Computed values

Q: What does PBE give for cubic boron antimonide (space group No. 216) (remark: without LO-TO splitting)?
A: The top zone-centre optical mode is 586 cm⁻¹.

Task: estimate the PBE result for cubic KNaO (space group No. 216) (remark: without LO-TO splitting).
Answer: top zone-centre optical mode 236 cm⁻¹

Task: estimate the LDA result for AlN (space group P63/mmc) (remark: without LO-TO splitting).
Answer: top zone-centre optical mode 892 cm⁻¹
Measurements on AlN (F-43m) find a highest zone-centre phonon of 646 cm⁻¹ (film, infrared spectroscopic ellipsometry).

Task: estimate the r²SCAN result for B2 HfRu (remark: without LO-TO splitting).
Answer: top zone-centre optical mode 170 cm⁻¹

Task: estimate the PBE+D3(BJ) result for ZrSiTe (space group P4/nmm) (remark: without LO-TO splitting).
Answer: top zone-centre optical mode 338 cm⁻¹

Task: estimate the GFN1-xTB (tight binding) result for a 2D sheet of boron phosphide (remark: without LO-TO splitting).
Answer: top zone-centre optical mode 911 cm⁻¹

Task: estimate the r²SCAN result for tetragonal CsS2 (space group No. 139) (remark: without LO-TO splitting).
Answer: top zone-centre optical mode 604 cm⁻¹

Task: estimate the rigid-ion Morse (force field) result for quartz-type germanium dioxide (remark: without LO-TO splitting).
Answer: top zone-centre optical mode 1040 cm⁻¹
Measurements on it find a highest zone-centre phonon of 960 cm⁻¹ (Raman).

Q: What does PBE give for trigonal ordered PbSe0.5Te0.5 (space group No. 156) (remark: without LO-TO splitting)?
A: The top zone-centre optical mode is 113 cm⁻¹.

Q: What does SevenNet-0 (machine-learned potential) give for fluorite MgF2 (space group Fm-3m) (remark: without LO-TO splitting)?
A: The top zone-centre optical mode is 338 cm⁻¹.
When MgF2 (P42/mnm) is measured, the highest zone-centre phonon is 515 cm⁻¹ (polarized Raman scattering at room temperature).

Q: What does SevenNet-l3i5 (machine-learned potential) give for orthorhombic ordered MgS0.4Se0.4Te0.2 (space group No. 44) (remark: without LO-TO splitting)?
A: The top zone-centre optical mode is 333 cm⁻¹.

Task: estimate the PBEsol result for tetragonal CaMgS2 (space group No. 123) (remark: without LO-TO splitting).
Answer: top zone-centre optical mode 322 cm⁻¹